DFT results

Calculations on HfMoSb₄ (Cm) with r2SCAN meta-GGA (remark: without scattering by electrons) yield an a-axis lattice thermal conductivity at 300 K (r2SCAN, phonon BTE) of 7.59 W/(m·K), a lattice thermal cond. κ_latt ∥ b (T = 300 K, r2SCAN, Boltzmann eq.) of 7.04 W/(m·K), a lattice contribution to the c-axis thermal conductivity at 300 K from Boltzmann transport theory at the r2SCAN level of 7.88 W/(m·K), a r2SCAN-BTE orientationally averaged lattice thermal conductivity at 300 K in the isotopically pure limit of 7.57 W/(m·K) and a r2SCAN Boltzmann-transport lattice thermal conductivity κ_l along the best-conducting direction at 300 K of 7.88 W/(m·K). With PBEsol, from the optical spectrum, we obtain for LiTe₄Y₃ (I4/mmm) (wavelength: 633, thickness: 10) an ω_p,intra of 3.85 eV. With HSE06 hybrid DFT, we obtain for Bi2O3 (P-421c) a mean atomic volume of 17.7 Å3/atom. In the lab, it shows a volume of 16.88 Å³/atom (diffraction). Calculations on RuSbS (P21/c) with a model fitted to full electron-phonon transport (PBEsol, on bands fitted to HSE06's, with spin-orbit coupling) yield an optimised power factor S²σ for hole doping (directional mean, model calibrated on full matrix elements) of 21 μW/(cm K²) and an n-type PF_max (averaged over directions, model fitted to full electron-phonon matrix elements) of 5.7 μW/(cm K²).